When orthorhombic LaGaO3 [Pnma] (on the r2SCAN structure) is calculated with PBE0, the calculated E<sub>g</sub> is 6.16 eV. In experiments on LaGaO3 (Pnma), the band gap is 4.4 eV.

We ran GGA-PBE on Na<sub>2</sub>Zn<sub>3</sub>(SeO<sub>3</sub>)<sub>4</sub> [C2/c] and found that its calculated direct gap E<sub>g</sub>^dir is 3.67 eV.